DFT results

Q: What does HSE06 give for Sr3ZnS4 (P4/mmm)?
A: The computed bandgap energy is 2.4 eV.

Q: What does HSE06 give for Na3Zn (Fm-3m)?
A: The computed bandgap energy is 0.0 eV.

Task: estimate the HSE06 result for HfHgGa2 (P4/mmm).
Answer: computed bandgap energy 0.0 eV

Task: estimate the PBEsol result for Hf4ZrN4 (I4/m).
Answer: computed bandgap energy 0.0 eV

Task: estimate the HSE06 result for Pb3Sc4O9 (R3).
Answer: computed bandgap energy 3.2 eV

Q: What does LDA give for Sr3Sb2O4Te2 (R-3m)?
A: The computed bandgap energy is 1.0 eV.

Task: estimate the HSE06 result for AuTlI4 (C2/m) (at a pressure of 2 GPa).
Answer: computed bandgap energy 0.8 eV

Task: estimate the HSE06 result for ZnInAsSe (R3m) (+4.5% biaxial strain in the (0001) plane).
Answer: computed bandgap energy 0.9 eV

Task: estimate the mBEEF result for Sr2CdH6 (P-3m1).
Answer: computed bandgap energy 1.6 eV

Task: estimate the HSE06 result for CdBiAsO5 (P-1) (+3% (001) biaxial strain).
Answer: computed bandgap energy 4.4 eV

Task: estimate the PBEsol+DMFT result for Nb2WReTe8 (Pmm2).
Answer: computed bandgap energy 0.0 eV

Q: What does HSE12s give for Hf3NbO8 (Cmmm) (uniaxial strain ∥ [001]: +2%) (remark: doubtful: a missing or small moment may come from starting with too little spin, or none)?
A: The computed bandgap energy is 0.0 eV.

Q: What does vdW-DF-cx give for KYSiSe2S2 (P21)?
A: The computed bandgap energy is 2.5 eV.

Q: What does r2SCAN give for AuCuBr6 (R-3) (-3% biaxial strain in the (0001) plane)?
A: The computed bandgap energy is 0.0 eV.

Q: What does HSE06 give for Ga3AlN3Sb (Pm)?
A: The computed bandgap energy is 0.0 eV.

Task: estimate the HSEsol result for Bi2SbTe3 (P-3m1).
Answer: computed bandgap energy 0.0 eV

Task: estimate the HSE06 result for ordered SnSe0.2Te0.8 (R-3m).
Answer: computed bandgap energy 0.0 eV

Q: What does HISS give for HfZr3Co4Pt4In4 (P-43m) (spins tetrahedral)?
A: The computed bandgap energy is 0.0 eV.

Q: What does HSE12 give for MgCd3S4 (R3m)?
A: The computed bandgap energy is 2.8 eV.

Q: What does GW (G0W0 from r2SCAN) give for Al2F3 (C2/m) (on the lattice of In2F3)?
A: The computed bandgap energy is 1.1 eV.

Q: What does TASK give for Mg3SnSe2Te2 (R3m) (+1.2% (11-20) biaxial strain)?
A: The computed bandgap energy is 1.6 eV.

Task: estimate the HSE06 result for Ta2Ge (I4/mcm).
Answer: computed bandgap energy 0.0 eV
In the lab, Ta2Ge (phase not stated) shows a band gap of 0 eV (a metal, no gap).

Q: What does r2SCAN give for scheelite LuVO4 (under biaxial strain of +1.6% in the (001) plane, other dimensions fixed)?
A: The computed bandgap energy is 2.9 eV.
Experimentally, unstrained LuVO4 (I41/amd) has a band gap of 3.79 eV (normal-incidence reflectance maximum).

Q: What does r2SCAN give for NaBe4As2P (C2/m)?
A: The computed bandgap energy is 0.4 eV.